Calculated properties

compound, symmetry, system, method, remark, result, observed
CdHgSTe, No. 8, -, optB88-vdW, -, volume 31.7 Å³/atom, -
zinc hexafluorotitanate, No. 225, -, HSE06+BSE, -, binding energy of the lowest direct exciton 2.705 eV; energy of the lowest bright exciton 4.600 eV; refractive index at 589 nm with excitons 1.606, -
CdZn2Se2Te, No. 156, -, r2SCAN meta-GGA, -, mean electron effective mass 0.09 m_e, -
Na2NiSnTe4, No. 82, -, MACE-MPA-0 (machine-learned potential), -, formation energy -0.42 eV/atom, -
Ag2Al2S3Se, No. 5, -, r2SCAN meta-GGA, without LO-TO splitting, highest zone-center phonon frequency 438 cm-1, -
MgSc2Ir, P4/mmm, -, HSE06 hybrid DFT, -, volume 20.7 Å³/atom, -
Ti3MoAl2, P4/mmm, on the lattice of Ti3MoGa2, r2SCAN meta-GGA, -, mean distance to the nearest neighbour 2.722 Å; mean distance from the Al site to its 14 nearest neighbours 2.936 Å, -
La3As2O, No. 71, -, SevenNet-0 (machine-learned potential), -, lowest optical phonon at the zone centre (negative if imaginary) -132.8 cm⁻¹, -
HfZr4, No. 71, +2% biaxial strain in the (010) plane, HSE06 hybrid DFT, -, lowest optical phonon at the zone centre (negative if imaginary) 63.60 cm⁻¹, -
MgZn8, No. 139, -, DFT-LDA, -, density of states within about 0.2 eV of the Fermi level 0.301 states/eV per atom, -
nickel(II) oxide, No. 131, -, WC, -, lowest optical phonon at the zone centre (negative if imaginary) 204.0 cm⁻¹, -
Ti2WAl, No. 123, -, HSE06 hybrid DFT, -, calculated band gap 0.00 eV, -
Mg5SSe4, No. 139, -0.75% biaxial strain in the (001) plane, CAM-B3LYP, "doubtful: the k-mesh, or the interpolation on it, may be too coarse", calculated band gap 6.22 eV, -
TiNi6P4, No. 187, -, TPSS, -, density of states within about 0.4 eV of the Fermi level 0.645 states/eV per atom, -
Mg2CdPd3Zn2, No. 71, -, HSE06 hybrid DFT, -, lowest optical phonon at the zone centre (negative if imaginary) 74.74 cm⁻¹, -
LiMgHgSb, F-43m, -, WC, without LO-TO splitting, highest zone-center phonon frequency 229 cm-1, -
Al5C3N, No. 186, -1% uniaxial strain along [11-20], r2SCAN meta-GGA, -, volume 11.2 Å³/atom, unstrained Al5C3N (P63mc): volume 11.22 Å³/atom (diffraction)
Ta5Si, No. 166, -, r2SCAN meta-GGA, "doubtful: the cells may differ in a second way, such as a distortion that only some of them made, so their differences needn't come from the stated change; without LO-TO splitting", highest zone-center phonon frequency 488 cm-1, -
Pb2CaAsBr2Cl, No. 123, on the lattice of Pb2CaSbBr2Cl, LAK, -, density of states within about 0.2 eV of the Fermi level 0.046 states/eV per atom, -
Ba3CaZn4Ge4, No. 12, -, PET-OMat-S (machine-learned potential), -, formation energy -0.48 eV/atom, -
B3N2P, I-4m2, +0.75% biaxial strain in the (110) plane, HSE06 hybrid DFT, -, calculated band gap 2.24 eV, -
Ti4RuPd, No. 123, -3% biaxial strain in the (001) plane, HSE06 hybrid DFT, -, calculated band gap 0.00 eV, -
In2GaBSb2As2, No. 25, on the lattice of In2GaBSb2P2, AM05, -, calculated band gap 0.00 eV, -
2H-silicon carbide, No. 186, +3.6% shear strain between [11-20] and [1-100], GFN1-xTB (tight binding), -, calculated band gap 2.60 eV, "unstrained SiC (2H, P63mc): band gap 3.2 eV"
Sr2ThAg2S5, No. 12, -, r2SCAN meta-GGA, -, mean electron effective mass 0.60 m_e, -
LiZrCu4, F-43m, +1.5% shear strain between [110] and [001], DFT (PBEsol), -, density of states within about 0.2 eV of the Fermi level 0.591 states/eV per atom; energy relative to the unstrained cell 0.618 meV/atom; shear stress 0.987 GPa, -
ZrTaTiSi6, No. 3, -, SCAN+rVV10, -, density of states within about 0.2 eV of the Fermi level 0.281 states/eV per atom, -
ScMgAl, No. 74, -, SevenNet-0 (machine-learned potential), -, volume 20.5 Å³/atom, -
wurtzite MgSe, P63mc, -, PBEsol+D3, -, calculated band gap 2.66 eV, "MgSe (zinc blende, F-43m): band gap 4.05 eV (300 K)"
GaAl2P3, No. 119, at 0.5 GPa, r2SCAN meta-GGA, -, lowest optical phonon at the zone centre (negative if imaginary) 103.3 cm⁻¹; mean lattice thermal conductivity at 300 K 47.65 W/(m K); lattice thermal conductivity across the c axis at 300 K 53.71 W/(m K); mean lattice thermal conductivity at 300 K with a single isotope of each element 48.79 W/(m K), -
MgRh3B, Pm-3m, -, r2SCAN meta-GGA, -, density 8.463 g/cm³; mean distance to the nearest neighbour 2.204 Å; lattice constant a 4.071 Å; mean distance from the Rh site to its 2 nearest neighbours 2.035 Å, -
Ba2LaNbO6, No. 12, -1% uniaxial strain along [010], r2SCAN meta-GGA, -, volume 16.1 Å³/atom, "unstrained Ba2LaNbO6 (C2/m): volume 15.61 Å³/atom (300 K, diffraction)"